Computed values

A15 V3Al
functional: LDA
density of electronic states g(E) within roughly 0.4 eV on either side of the Fermi level: 1.526 states/eV per atom

tetragonal YC2
functional: r2SCAN
a: 3.676 Å
cell length c: 6.185 Å
observed: a = 3.66, c = 6.169 Å (tetragonal, CaC2 type)

MgNbCo2 in Fm-3m, (110) surface, 8.4 Å film
functional: HISS
net magnetic moment μ: 0.4 Bohr magnetons per atom

tetragonal Tl2HgGeTe4 in #121, (100) slab, slab thickness = 8.3 Å
functional: N12
conduction band minimum below the vacuum level: 3.8 eV

hexagonal ScCuGe in #189, (10-10) slab, slab thickness = 11.1 Å
functional: HISS
theoretical energy gap: 0.0 eV

Rb2ThPbS4 in P2/m, Sr substituting for Pb, 1 in 4
functional: MS-B86bl
remark: doubtful: it includes the strain energy of another functional's geometry
substitutional energy: -3.5 eV

rhombohedral ordered Cd0.75Zn0.25S0.25Te0.75 in #160, (11-20) slab, slab thickness = 6.6 Å
functional: HSE12
ionization potential (IP): 6.0 eV

tetragonal LaRuRhAs2 in #119, neutral Rh vacancy, 25-site supercell
functional: r²SCAN+D3(BJ)
density of electronic states g(E) within roughly 0.4 eV on either side of the Fermi level: 0.504 states/eV per atom

cubic HfAuCu4 in #216, neutral Au vacancy, 24-site supercell
functional: HSE06
density of electronic states g(E) within roughly 0.4 eV on either side of the Fermi level: 0.366 states/eV per atom

monoclinic Hf6ZrC3N4 in #12, neutral C vacancy (site 2 of 2), pure-element reservoirs, 42-atom supercell
functional: r²SCAN+SOC
remark: doubtful: it includes the strain energy of another functional's geometry
E_form: 1.8 eV

YScSe2 in R3m, (11-20) surface, 9.6 Å film
functional: HSE06
theoretical energy gap: 0.0 eV

monoclinic MgTl2Cl4 in #12, (110) slab, slab thickness = 10.8 Å
functional: WC
remark: doubtful: it includes the strain energy of another functional's geometry
specific surface energy: 0.2 J m⁻²

ε-InSe, isolated sheet, 3 layers thick
functional: optB88-vdW
theoretical energy gap: 0.8 eV
observed: InSe (P-6m2): optical gap = 1.9 eV (film, 2 layers, 300 K, photoluminescence)

tetragonal LaYAgCu in #99, (110) slab, slab thickness = 7.5 Å
functional: HSE06
work function: 3.0 eV

ZrAu2Al2 in P4/nmm, (100) surface, 4.1 Å film
functional: r²SCAN+SOC
remark: doubtful: it includes the strain energy of another functional's geometry
specific surface energy: 1.3 J m⁻²

trigonal Rb2LiTiCl6 in #164, (10-10) slab, slab thickness = 12.1 Å
functional: r2SCAN
net magnetic moment μ: 0.1 Bohr magnetons per atom

orthorhombic Ti3Sn in #63, (010) slab, slab thickness = 10.4 Å
functional: r2SCAN
work function: 4.0 eV

YScAu2Ga2, film with its surfaces parallel to the (11-20) planes, ca. 9 Å thick
functional: HSE06
theoretical energy gap: 0.0 eV

β-Si3N4 in #176, Pb substitutional on Si, doped with 4.17% lead
functional: HSE06
a: 7.652 Å
cell length c: 2.931 Å
⟨d⟩ from the doped site to its 4 NNs: 2.042 Å
volume change per atom: 2.538 %

hexagonal CoAl3 in #194, (0001) slab, slab thickness = 15.0 Å
functional: WC
density of electronic states g(E) within roughly 0.2 eV on either side of the Fermi level: 0.501 states/eV per atom

Hf3N2O3 in Cmc21, neutral N vacancy (3-fold site), 32-atom cell
functional: HSE06
theoretical largest eigenvalue gap in the neighborhood of the Fermi level: 1.702 eV
theoretical occupied-unoccupied gap: 0.724 eV
total magnetization of the cell: 1 Bohr magnetons
maximum local spin moment: 0.080 Bohr magnetons

rhombohedral NaN3, P substitutional on N (4-fold site), sublattice concentration 1/39
functional: BEEF-vdW
remark: doubtful: it includes the strain energy of another functional's geometry
substitutional energy: 0.9 eV

antiperovskite Ti3TlC
functional: vdW-DF-cx
mean atomic volume: 15 Å^3/atom

Cd5HgS2Te4 in P3m1, As substituting for Te (site 4 of 4), 1 in 12
functional: PBEsol+D3(BJ)
theoretical occupied-unoccupied gap: 0.000 eV